First-principles data

VSb (Cmcm)
functional: r²SCAN
magnetic moment: 0.00 μB per atom

Ca4Mg2RuO4 (calcium magnesium ruthenium oxide) (#139)
functional: r²SCAN+rVV10
formation energy: -2.33 eV per atom

KPt4Cu intermetallic (#187), (11-21) slab
functional: r²SCAN
surface energy: 1.35 J/m²

Hf3Pt3Sb4 (hafnium platinum antimonide) (#220)
functional: r²SCAN
magnetic moment: 0.00 μB per atom

ZrRu2B2 (zirconium ruthenium boride) (#70)
functional: r²SCAN
volume: 13.4 Å³ per atom

Ca3VO4 (calcium vanadium oxide) (#139)
functional: r²SCAN+U
bulk modulus: 127 GPa

W2NiPt3 intermetallic (#25)
functional: r²SCAN
volume: 14.5 Å³ per atom

Be2GeSiAs4 (121) surface (#82)
functional: r²SCAN
surface energy: 0.99 J/m²

BeSnF6 (beryllium tin fluoride) (#148)
functional: r²SCAN
volume: 11.0 Å³ per atom

Ac3Th5O14 (actinium thorium oxide) (#166)
functional: r²SCAN
volume: 17.1 Å³ per atom

Ti15Sn4MoO40 (titanium tin molybdenum oxide) (#1)
functional: r²SCANh
volume: 10.8 Å³ per atom

LiTaO3 (Pnna)
functional: r²SCAN
formation energy: -2.92 eV per atom
experiment: LiTaO3 (rhombohedral, R3c): formation enthalpy -1416 kJ/mol, or -2.935 eV/atom (powder, 298 K, oxide melt solution calorimetry with thermochemical cycle)